CsCl-type CoSi
functional: DFT-PBE
remark: doubtful
net magnetization: 0.31 μ_B/atom

Fe5Pt3Ni2 (space group P4/mmm)
functional: DFT-PBE
net magnetization: 1.61 μ_B/atom

B2 PdMn
functional: SCAN
net magnetization: 0.00 μ_B/atom

cubic CoTi (space group Pm-3m, #221), (001)-plane biaxial strain: -4.5%, cell clamped out of plane
functional: DFT (LDA)
remark: not the ground state; doubtful
net magnetization: 0.00 μ_B/atom

orthorhombic GaFe₂Sb (space group Pmn2₁, #31)
functional: vdW-DF-cx
net magnetization: 0.92 μ_B/atom

tetragonal FeCuBaYO₅ (space group P4mm, #99)
functional: DFT-PBEsol
net magnetization: 0.49 μ_B/atom

Ba2FeWO6 (space group Fm-3m), -1% biaxial strain in the (001) plane
functional: DFT-PBEsol
net magnetization: 0.40 μ_B/atom

rhombohedral PtNi (space group R-3m, #166)
functional: SCAN
net magnetization: 0.59 μ_B/atom
observed: Ni0.5Pt0.5 (alloy, Fm-3m): saturation moment per atom = 0.22 μB (average moment per atom)

orthorhombic Cu₂NiCo (space group Imm2, #44), under uniaxial strain of -1.5% in the [001] direction
functional: DFT-PBE
net magnetization: 0.50 μ_B/atom

tetragonal perovskite VPbO₃, alternating spin-up and spin-down (100) planes
functional: DFT (r2SCAN)
net magnetization: 0.00 μ_B/atom

trigonal HfTiCrN₃ (space group P3m1, #156)
functional: DFT (LDA)
net magnetization: 0.33 μ_B/atom

orthorhombic Co₂Fe₂Mn (space group Imm2, #44), uniaxial [100] strain of -3%, laterally clamped
functional: DFT-PBEsol
remark: doubtful
net magnetization: 0.32 μ_B/atom

tetragonal MnBaSb₂ (space group I4/mmm, #139)
functional: DFT (r2SCAN)
net magnetization: 0.00 μ_B/atom

monoclinic Ir₂Fe₂Li₅O₁₀ (space group C2, #5)
functional: PBE+U
net magnetization: 0.01 μ_B/atom

orthorhombic GaMnBO₄ (space group Ccc2, #37)
functional: PBE+U
net magnetization: 0.00 μ_B/atom

FeCo2NiB2 (space group Cm)
functional: DFT (r2SCAN)
net magnetization: 0.89 μ_B/atom